At the PBEsol level, PbTaTe3 in P63/mmc shows a volume of 29 Å³ per atom. According to PET-OMAD-S (machine-learned potential), Na2Zn2SiSe in P4mm (-3% biaxial strain in the (001) plane) has an energy relative to the unstrained cell of 9.680 meV/atom and a mean in-plane stress, positive in tension of -2.785 GPa. At the PBE+D3(BJ) level, TiSn₃S₈ in Pm (+1.6% (001) biaxial strain) shows a lattice constant a of 6.402 Å, a lattice constant b of 3.651 Å, a lattice constant c of 11.32 Å, a density of 4.147 g/cm³, a mean distance to the nearest neighbour of 2.533 Å and a shortest distance from Sn to its first shell of neighbours of 2.559 Å. At the MACE-MPA-0 (machine-learned potential) level, MnFeCo₃Ni₃ in R-3m shows a lowest optical phonon at the zone centre (negative if imaginary) of 106.8 cm⁻¹. At the LDA level, Hf2ZrTiO8 in P-4m2 (+0.8% biaxial strain in the (001) plane) (remark: doubtful) shows a longest distance from Zr to its first shell of neighbours of 2.145 Å. According to PBEsol, a two-dimensional (2D) nanosheet of MnCl₂ (manganese(II) chloride) (in the CoCl₂ lattice) has a largest spin moment on one atom of 4.265 μB. According to vdW-DF-cx, Sn₂ZnTe₃ in P-3m1 has a volume of 29 Å³ per atom. According to PBE, HfS₂ (hafnium disulfide) in Pa-3 (remark: without LO-TO splitting) has a highest zone-center phonon frequency of 344 cm⁻¹. In the lab, HfS2 (P-3m1) shows a highest zone-centre phonon of 338 cm⁻¹ (Raman at room temperature). According to rev-vdW-DF2, Ti₂TaMoSe₈ in Pmm2 (+2.4% (010) biaxial strain) has a density of states within about 0.4 eV of the Fermi level of 0.567 states/eV per atom, an energy relative to the unstrained cell of 12.91 meV/atom and a mean in-plane stress, positive in tension of 3.940 GPa. At the optB88-vdW level, HfZrTiTe6 in P3m1 (-0.75% biaxial strain in the (0001) plane) shows a volume of 30 Å³ per atom. At the MACE-MPA-0 (machine-learned potential) level, CoNiB in Ima2 (-1.5% (001) biaxial strain) shows an energy relative to the unstrained cell of 4.885 meV/atom and a mean in-plane stress, positive in tension of -6.072 GPa. At the r²SCAN+D3(BJ)-ATM level, CdZn₂Te₃ in I-4m2 shows a calculated smallest direct gap of 1.532 eV. According to PBEsol, SnGeSi₂O₈ in Pmmm (+1% (001) biaxial strain) has a calculated band gap of 1.8 eV. At the PBEsol level, Pb₃CdSeTe₃ in Pmmm shows a bulk modulus of 49 GPa. According to PBEsol, Fe₅Co₂ in C2/m has a calculated band gap of 0.0 eV. According to PBE, CaMg₂PBi in P3m1 (remark: doubtful) has a mean electron effective mass of 0.37 electron masses. According to r2SCAN, CuNbO₃ in R-3c (-1% (0001) biaxial strain) has a calculated smallest direct gap of 0.447 eV. When unstrained CuNbO3 (C2/m) is measured, the smallest direct gap is 2.09 eV (powder, diffuse reflectance). According to PBEsol, InGa₃Al₄N₈ in Cm (under uniaxial strain of +1% in the [001] direction) has a volume of 11 Å³ per atom. At the LDA level, CoPtNi in Imm2 (uniaxial strain ∥ [100]: +1.5%, transverse dimensions constant) shows a net magnetic moment of 0.9 μB per atom. According to PBE, TaNb3N4 in Pm (+0.5% uniaxial strain along [010]) (remark: doubtful: the cell may not be fully relaxed) has a shortest distance from Ta to its first shell of neighbours of 2.098 Å and a longest distance from Ta to its first shell of neighbours of 2.129 Å. According to PBE, In2O3 in C2/m (remark: without LO-TO splitting) has a highest zone-center phonon frequency of 612 cm⁻¹. In the lab, In2O3 (cubic bixbyite, Ia-3) shows a highest zone-centre phonon of 628 cm⁻¹ (powder, 300 K, Raman scattering). At the rSCAN level, ordered Mo₀.₅W₀.₅Se₂ in P-6m2 shows a calculated smallest direct gap of 1.365 eV. Experimentally, Mo0.5W0.5Se2 (alloy, P63/mmc) has a smallest direct gap of 1.56 eV (optical absorption at room temperature). At the LDA level, CoNiGeSi in P21 (+2.4% uniaxial strain along [010]) shows a density of states within about 0.2 eV of the Fermi level of 0.444 states/eV per atom, an energy relative to the unstrained cell of 3.622 meV/atom and a uniaxial stress, positive in tension of 4.026 GPa. According to PBE, a two-dimensional (2D) nanosheet of ordered CdCl₀.₅Br₁.₅ has an ionization potential of 7.3 eV. According to PBE, FeCoMn2 in Fm-3m (on the lattice of FeCoPd2) has a density of states within about 0.2 eV of the Fermi level of 0.893 states/eV per atom, a mean Fermi velocity of 2.586 10⁵ m/s, a spin polarisation near the Fermi level of 81.70 % and a largest spin moment on one atom of 2.935 μB. According to PBEsol+D3, a sheet of InS (+1.5% biaxial strain in its plane) has an electron affinity of 4.6 eV. At the PBEsol level, TiTa₇Al₂C₆ in P3m1 (-0.5% (0001) biaxial strain) shows a density of states within about 0.4 eV of the Fermi level of 0.247 states/eV per atom, an energy relative to the unstrained cell of 1.099 meV/atom and a mean in-plane stress, positive in tension of -2.591 GPa. According to LDA, LaYO₃ (lanthanum yttrium oxide) in P3m1 (under uniaxial strain of +1.5% in the [0001] direction) (remark: without LO-TO splitting) has a highest zone-center phonon frequency of 508 cm⁻¹. According to PBEsol, a two-dimensional (2D) nanosheet of In₃Al₂GaSe₄Te₂ (uniaxial strain of +1.5% parallel to the shortest primitive vector) has a lattice constant a of 4.025 Å, a lattice constant b of 20.41 Å, a mean distance to the nearest neighbour of 2.531 Å, a height between the outermost atoms of 5.538 Å, a shortest distance from Ga to its first shell of neighbours of 2.435 Å and a longest distance from Ga to its first shell of neighbours of 2.606 Å. According to r2SCAN, FeAsS in P21/c (-1.5% biaxial strain in the (001) plane) has a mean electron effective mass of 2.14 electron masses. At the PET-OMat-S+D3(BJ) (machine-learned potential) level, Zn₄Te₂SSe in Amm2 (at 6 GPa) shows a volume of 22 Å³ per atom. At the PET-MAD-S 1.6 (machine-learned potential) level, MoAg in Cmmm (remark: without LO-TO splitting) shows a highest zone-center phonon frequency of 184 cm⁻¹.